Computed values

1. LiInO$_{2}$ (I4$_{1}$/amd, tetragonal): AM05 calculated direct gap E$_{g}$,dir 2.322 eV
2. spinel Si$_{3}$N$_{4}$, -1.6% (001) biaxial strain: HSE06@PBE calculated direct gap E$_{g}$,dir 4.680 eV; vs experiment: unstrained Si3N4 (γ, spinel, Fd-3m): band gap 5.05 eV
3. ordered PbSe$_{0.5}$Te$_{0.5}$ (R$\bar{3}$m, rhombohedral), +0.5% (0001) biaxial strain: WC calculated direct gap E$_{g}$,dir 0.556 eV; vs experiment: unstrained PbSe0.5Te0.5 (alloy, Fm-3m): band gap 0.3 eV (300 K, optical gap)
4. ordered W$_{0.5}$Mo$_{0.5}$S$_{2}$, isolated sheet: HSEsol (remark: doubtful: the step to a band edge, which was taken from another method's bands, may not hold here) calculated direct gap E$_{g}$,dir 0.325 eV